Calculated properties

1. Cs2SeN2 [R-3m, rhombohedral]: HSE06 calculated band gap 2.2 eV
2. SnGe2 [P-3m1, trigonal]: HSE06 calculated band gap 0.0 eV
3. wolframite-type scandium niobate [P2/c, monoclinic]: HSE06 calculated band gap 5.1 eV [measured: band gap = 4.8 eV (monoclinic wolframite-type, powder, UV-vis diffuse reflectance)]
4. tetragonal YNbO4 [I41/a]: r²SCAN calculated band gap 4.3 eV [measured: YNbO4 (monoclinic fergusonite, C2/c): band gap = 4.55 eV (powder, UV-vis diffuse reflectance)]
5. Mg2CdZn3Te6 [P3m1]: ωB97X calculated band gap 6.2 eV
6. NaLaSeTe [R-3m, rhombohedral]: HSE06 calculated band gap 2.9 eV
7. Rh2TiHfBa2As4 [C222, orthorhombic], in the unit cell of Ba2HfTiRh2P4: mBEEF calculated band gap 0.0 eV
8. Ni4CaSiP2 [P4/mmm, tetragonal]: MS-B86bl calculated band gap 0.0 eV
9. ZrRb2I6 [Fm-3m, cubic]: RS-DDH calculated band gap 3.3 eV
10. Ga2In5As3Sb4 [R3m, rhombohedral]: LC-ωPBE calculated band gap 3.1 eV
11. Al4In3P4Sb3 [R3m, rhombohedral]: HSE12 (remark: doubtful) calculated band gap 0.3 eV
12. LuCaNaH6 [P-6, hexagonal]: HSE06 calculated band gap 4.2 eV
13. Rb2YScS4 [P-3m1], on the lattice of Cs2YScS4: HSE06 calculated band gap 3.0 eV
14. WScN3 [P2_1/m, monoclinic]: HSE06 calculated band gap 2.5 eV
15. MoFr2OI5 [I4mm, tetragonal], ε_[110] = -1.5%, uniaxial: r2SCANh (remark: not the ground state) calculated band gap 1.6 eV
16. RhLaCa2Sr [P4/mmm, tetragonal], in the unit cell of SrCa2LaNi: HISS calculated band gap 0.0 eV
17. MoO2I2 [C2/c, monoclinic], under 4 GPa pressure: r²SCAN calculated band gap 0.0 eV
18. zinc-blende aluminum nitride, [110] axis strained by -3%, remaining dimensions unchanged: PBEsol calculated band gap 3.0 eV [measured: unstrained AlN (zincblende, F-43m): band gap = 5.34 eV]
19. MgCaBa [Imma, orthorhombic]: HSE12s calculated band gap 0.0 eV
20. InNb6Ta [Pm-3, cubic]: PBEsol calculated band gap 0.0 eV
21. LiSe8 [P-1]: HSE06+D3(BJ) calculated band gap 0.0 eV
22. BiNa2IO6 [Fm-3m, cubic]: PBEsol+D3(BJ) calculated band gap 1.4 eV
23. Al2Pd [Fm-3m, cubic], (001) in-plane biaxial strain of +3.6%, no out-of-plane cell relaxation: HSE06 calculated band gap 0.0 eV
24. CaGe3S4 [Pm], +2.4% biaxial strain in the (010) plane: r2SCANh calculated band gap 1.2 eV
25. Al2GaN3 [I4/mmm, tetragonal], under biaxial strain of -1.6% in the (001) plane: HSE06 calculated band gap 4.0 eV [measured: Al2GaN3 (alloy, P63mc): band gap = 4.87 eV (film, optical transmittance and reflectance)]
26. calcium magnesium oxide [P4/nmm, tetragonal]: DD-r2SCANH calculated band gap 6.0 eV
27. CoSbS4 [C2/m, monoclinic], in the unit cell of CoAsS4: HSEsol calculated band gap 0.9 eV
28. Sn2SiS2Se4 [P3m1], at 1 GPa: HSE06+D3 calculated band gap 0.8 eV
29. thortveitite (Sc2Si2O7) [C2/m], -1.2% biaxial strain in the (001) plane: LDA calculated band gap 4.3 eV
30. GaTaO4 [C2/m], on the lattice of InTaO4: GW (G0W0@r2SCAN) calculated band gap 5.1 eV [measured: unstrained GaTaO4 (P2/c): band gap = 4.61 eV (powder, diffuse reflectance)]
31. 8H-silicon carbide: LDA calculated band gap 1.8 eV [measured: band gap = 2.8 eV (8-layer polytype, optical)]
32. YC8 [P6/mmm]: optB86b-vdW calculated band gap 0.0 eV